At the GGA-PBEsol level, Bi-IV (Cmce) (+1% biaxial strain in the (100) plane) shows a unit-cell edge length a of 11.20 Å, a lattice parameter b of 6.730 Å, a c lattice constant of 6.598 Å, a density ρ of 11.16 g/cm^3, an average nearest-neighbor distance of 3.299 Å and a minimum distance from Bi to its nearest neighbors of 3.260 Å. As measured, Bi (Cmce) has a = 4.53, c = 4.87 Å (film, 1 layer, 295 K, STM, on the paper's own axes). As measured, unstrained Bi (rhombohedral, R-3m) has a density of 9.8 g/cm³ (298 K).